Calculations on CdMg2PtSr [I4mm] with OFR2 yield a volume of 23.8 Å³ per atom.
With r2SCAN, we obtain for fcc copper (ε_biax = +0.5% in the (110) plane) a volume of 11.5 Å³ per atom. In experiments on unstrained Cu (Fm-3m), the volume is 11.81 Å³/atom (diffraction).
With PBEsol, we obtain for AuClCsF2 [C2/m] a volume of 27.1 Å³ per atom.
With r²SCAN+D3(BJ)-ATM, we obtain for Br4Cs2F2Se [I4/mmm] a volume of 32.2 Å³ per atom.
Calculations on w-boron nitride (-1.2% uniaxial deformation along [11-20]) with PBEsol yield a volume of 5.8 Å³ per atom. In experiments on unstrained BN (F-43m), the volume is 5.91 Å³/atom (diffraction).
With r²SCAN+SOC, we obtain for V2AgGa [P4/mmm] a volume of 14.4 Å³ per atom.
Calculations on O4RbSe [P-1] with PBEsol yield a volume of 18.9 Å³ per atom.
Calculations on Cs3Po2TaTe2 [Fmm2] with revM06 yield a volume of 49.2 Å³ per atom.
With HSE06, we obtain for HfVSi2O7 [C2] (at 3 GPa) a volume of 11.4 Å³ per atom.
With SevenNet-l3i5 (machine-learned potential), we obtain for indium sesquioxide [P6_3/mmc] (under an applied pressure of 2 GPa) a volume of 13.8 Å³ per atom. As measured, In2O3 (R-3c) at ambient pressure has a volume of 12.61 Å³/atom (diffraction).
Calculations on Nb3Au [Pm-3n] (+0.5% biaxial strain in the (110) plane) with PET-MAD-S 1.6 (machine-learned potential) yield a volume of 17.9 Å³ per atom. Experiment gives unstrained Nb3Au (Pm-3n) a volume of 17.66 Å³/atom (diffraction).
Calculations on famatinite Cu3S4Sb [I-42m] with HSE06 yield a volume of 19.7 Å³ per atom. As measured, it has a volume of 19.49 Å³/atom (diffraction).
With HISS, we obtain for Cd2Mg2S3Te [R3m] a volume of 26.3 Å³ per atom.
With r²SCAN+D3(BJ)-ATM, we obtain for Au2Ga2ScY [C2/m] a volume of 19.3 Å³ per atom.
With BEEF-vdW, we obtain for Pb2SSe3Sn2 [Pmm2] (-0.75% uniaxial deformation along [010]) a volume of 29.3 Å³ per atom.
With BEEF-vdW, we obtain for Sb4Si3 [P6_3/m] a volume of 33.4 Å³ per atom.
Calculations on ε-Ag3Sn (ε_biax = -2% in the (001) plane) with SCAN+rVV10 yield a volume of 18.0 Å³ per atom. Measurements on unstrained Ag3Sn (Pmmn) find a volume of 18.49 Å³/atom (diffraction).
With HSE06, we obtain for Ni5V [Cmmm] (remark: doubtful: the cells may be in different spin or electronic states, so their differences needn't come from the stated change) a volume of 10.7 Å³ per atom.
Calculations on PSbSiZn [I2_12_12_1] with PBEsol yield a volume of 22.6 Å³ per atom.
With HSE12, we obtain for As2Ga2InP [Imm2] a volume of 23.6 Å³ per atom.
Calculations on HfNbBN [R3m] with PBEsol yield a volume of 11.8 Å³ per atom.
Calculations on Rb2MgCl2Br2 [I4/mmm] with LDA yield a volume of 28.9 Å³ per atom.
With HSE06, we obtain for Pd2Cu2Sn [I4mm] a volume of 15.1 Å³ per atom.
Calculations on Ga2Ge2In2Se3Te3 [Amm2] with BEEF-vdW yield a volume of 27.6 Å³ per atom.